First-principles data

Formula & Symmetry & Case & Method & Remark & Result & measured \\
\hline
zirconium titanium vanadium nitride (ZrTiVN3) & P3m1 & [1-100] axis strained uniaxially by -0.8% & MS2 & - & density of electronic states g(E) within roughly 0.2 eV on either side of the Fermi level 0.492 states/eV per atom & - \\
ordered ZrSe1.5Te0.5 & P3m1 & fixed W2Se3Te cell & DFT-r2SCAN & - & density of electronic states g(E) within roughly 0.2 eV on either side of the Fermi level 0.605 states/eV per atom & - \\
lead niobium tin oxide (Pb2NbSnO6) & P4/mmm & - & DFT-r2SCAN & - & density of electronic states g(E) within roughly 0.2 eV on either side of the Fermi level 0.360 states/eV per atom & - \\
NbWS4 & P-6m2 & - & GFN1-xTB (tight binding) & - & density of electronic states g(E) within roughly 0.2 eV on either side of the Fermi level 0.740 states/eV per atom; G_VRH 21.63 GPa; Young's modulus E in the Hill approximation 57.60 GPa; C11 153.8 GPa; C12 41.02 GPa; C13 14.27 GPa & - \\
FeNiB2 & Imma & - & DFT-PBE & - & density of electronic states g(E) within roughly 0.2 eV on either side of the Fermi level 0.401 states/eV per atom; spin polarisation of the electronic states near the Fermi level -42.10 %; largest atomic spin magnetic moment 0.864 Bohr magnetons & - \\
SrAl2Si2 & P-3m1 & - & DFT-r2SCAN & - & density of electronic states g(E) within roughly 0.2 eV on either side of the Fermi level 0.088 states/eV per atom; melting point 1298 K & melting point = 1293 K (thermal analysis) \\
hexagonal close-packed thallium & - & - & DFT-r2SCAN & - & density of electronic states g(E) within roughly 0.2 eV on either side of the Fermi level 0.412 states/eV per atom; mean magnitude of the group velocity on the Fermi surface 11.34 10⁵ m/s & - \\
intermetallic ScTaPd6 & P4/mmm & - & PW91 & doubtful & density of electronic states g(E) within roughly 0.2 eV on either side of the Fermi level 0.240 states/eV per atom & - \\
L11 PtCu & R-3m & - & LDA (VWN) & - & density of electronic states g(E) within roughly 0.2 eV on either side of the Fermi level 0.442 states/eV per atom; mean magnitude of the group velocity on the Fermi surface 7.258 10⁵ m/s & - \\
titanium gallium aluminum carbide (Ti6GaAlC2) & P4/mmm & - & DFT-PBEsol & - & density of electronic states g(E) within roughly 0.2 eV on either side of the Fermi level 0.601 states/eV per atom & - \\
BaSrZrNbO6 & P4mm & ε_biax = -2.4% in the (100) plane & DFT-PBE & - & density of electronic states g(E) within roughly 0.2 eV on either side of the Fermi level 0.211 states/eV per atom; strain energy per atom 19.34 meV atom⁻¹; average in-plane stress (tensile positive) -9.286 GPa & - \\
VMo2S3Se3 & P3m1 & on the lattice of NbMo2S3Se3 & LAK & - & density of electronic states g(E) within roughly 0.2 eV on either side of the Fermi level 0.127 states/eV per atom; spin polarisation of the electronic states near the Fermi level -52.63 %; largest atomic spin magnetic moment 1.003 Bohr magnetons & - \\